First-principles data

* Sr3Ru2O9 (R-3m, no. 166): DFT-r2SCAN largest local moment 0.91 Bohr magnetons, net magnetization 0.00 T, absolute DOS spin polarization at EF 0.00 %, lowest energy among non-FM spin configurations, referenced to FM -47 meV per magnetic atom
* Gd8Ti7O24 (P-1, no. 2): DFT-r2SCAN largest local moment 6.83 Bohr magnetons, net magnetization 1.30 T
* CoNi2OsRhIr2Pt3 (P4mm, no. 99): DFT-r2SCAN (remark: the magnetic order is undecided) largest local moment 2.21 Bohr magnetons, net magnetization 0.00 T, absolute DOS spin polarization at EF 0.00 %, lowest energy among non-FM spin configurations, referenced to FM -3.9 meV per magnetic atom
* 2H-NbTe2: r²SCAN+rVV10 (remark: the magnetic order is undecided) largest local moment 0.59 Bohr magnetons, net magnetization 0.00 T, absolute DOS spin polarization at EF 0.00 %, lowest energy among non-FM spin configurations, referenced to FM -1 meV per magnetic atom
* TiFe40Zn7 (P-42m, no. 111): DFT-r2SCAN largest local moment 2.84 Bohr magnetons, net magnetization 2.06 T, absolute DOS spin polarization at EF 41 %
* Ba2S (P-3m1, no. 164): DFT-r2SCAN largest local moment 0.06 Bohr magnetons, net magnetization 0.00 T, absolute DOS spin polarization at EF 0.00 %, lowest energy among non-FM spin configurations, referenced to FM -34 meV per magnetic atom
* Mg3MnNi5 (P-3m1): DFT-r2SCAN (remark: the magnetic order is undecided) largest local moment 3.46 Bohr magnetons, net magnetization 0.00 T, absolute DOS spin polarization at EF 0.00 %, lowest energy among non-FM spin configurations, referenced to FM -2 meV per magnetic atom
* Fe3Al2O2N (I-4m2): DFT-r2SCAN (remark: the magnetic order is undecided) largest local moment 3.12 Bohr magnetons, net magnetization 1.14 T, absolute DOS spin polarization at EF 61 %, lowest energy among non-FM spin configurations, referenced to FM 0.0 meV per magnetic atom
* Fe5Co3 (Im-3m, no. 229): DFT-r2SCAN largest local moment 2.96 Bohr magnetons, net magnetization 2.43 T, absolute DOS spin polarization at EF 9 %, lowest energy among non-FM spin configurations, referenced to FM 219 meV per magnetic atom
* low clinoferrosilite (FeSiO3): DFT-r2SCAN largest local moment 3.47 Bohr magnetons, net magnetization 0.00 T, lowest energy among non-FM spin configurations, referenced to FM -2 meV per magnetic atom
* brown phase BaNd2CuO5: DFT-r2SCAN (remark: 4f moments left out; the magnetic order is undecided) largest local moment 0.61 Bohr magnetons, net magnetization 0.09 T, lowest energy among non-FM spin configurations, referenced to FM 0.0 meV per magnetic atom
* BaV(PO4)2 (C2/m, no. 12): r²SCAN+U largest local moment 0.80 Bohr magnetons, net magnetization 0.00 T, lowest energy among non-FM spin configurations, referenced to FM -3 meV per magnetic atom
* Ba7Sr16MgFe16N32 (Pm): DFT-r2SCAN largest local moment 1.79 Bohr magnetons, net magnetization 0.00 T
* W28Mo3N48 (P31m): DFT-r2SCAN (remark: the magnetic order is undecided) largest local moment 0.11 Bohr magnetons, net magnetization 0.02 T, absolute DOS spin polarization at EF 34 %, lowest energy among non-FM spin configurations, referenced to FM 2 meV per magnetic atom
* V5Ga3O (P63/mcm): DFT-r2SCAN largest local moment 1.26 Bohr magnetons, net magnetization 0.00 T, absolute DOS spin polarization at EF 0.00 %, lowest energy among non-FM spin configurations, referenced to FM -41 meV per magnetic atom
* Ac4Mg7Ge6 (C2/m, no. 12): DFT-r2SCAN largest local moment 0.10 Bohr magnetons, net magnetization 0.03 T, absolute DOS spin polarization at EF 29 %
* Ba3Sr2BiCuTi5O18 (P3m1): DFT-r2SCAN largest local moment 1.02 Bohr magnetons, net magnetization 0.00 T, lowest energy among non-FM spin configurations, referenced to FM -5.4 meV per magnetic atom
* Ba2Sr2Ni8V7MoO32 (P1, no. 1): r²SCAN+U largest local moment 1.82 Bohr magnetons, lowest energy among non-FM spin configurations, referenced to FM -39 meV per magnetic atom
* Ga2Nb3O8 (Cm): DFT-r2SCAN largest local moment 0.20 Bohr magnetons, net magnetization 0.06 T, lowest energy among non-FM spin configurations, referenced to FM 22 meV per magnetic atom
* Ga14TcSiN16 (Cm, no. 8): DFT-r2SCAN largest local moment 2.66 Bohr magnetons, net magnetization 0.00 T, lowest energy among non-FM spin configurations, referenced to FM -6 meV per magnetic atom
* Ni6RuPt5 (P4/mmm): DFT-r2SCAN (remark: the magnetic order is undecided) largest local moment 0.95 Bohr magnetons, net magnetization 0.37 T, absolute DOS spin polarization at EF 48 %, lowest energy among non-FM spin configurations, referenced to FM 3 meV per magnetic atom
* CsSc4FeOsTe2 (Cmmm): DFT-r2SCAN (remark: the magnetic order is undecided) largest local moment 1.60 Bohr magnetons, net magnetization 0.00 T, absolute DOS spin polarization at EF 0.00 %, lowest energy among non-FM spin configurations, referenced to FM -1 meV per magnetic atom
* Mg2CoIr5B2 (P4/mbm, no. 127): DFT-r2SCAN largest local moment 2.30 Bohr magnetons, net magnetization 0.00 T, absolute DOS spin polarization at EF 0.00 %, lowest energy among non-FM spin configurations, referenced to FM -22 meV per magnetic atom
* tetragonal V2O(PO4): DFT-r2SCAN largest local moment 1.91 Bohr magnetons, net magnetization 0.65 T, absolute DOS spin polarization at EF 100 %, lowest energy among non-FM spin configurations, referenced to FM 8 meV per magnetic atom; vs lab value: V2O(PO4) (C2/c): ordered moment 1.4 μB (single crystal, for V, 4 K, single-crystal neutron diffraction); VP0.5O2.5 (alloy, C2/c): saturation moment per atom 0.0675 μB (2 K, magnetisation)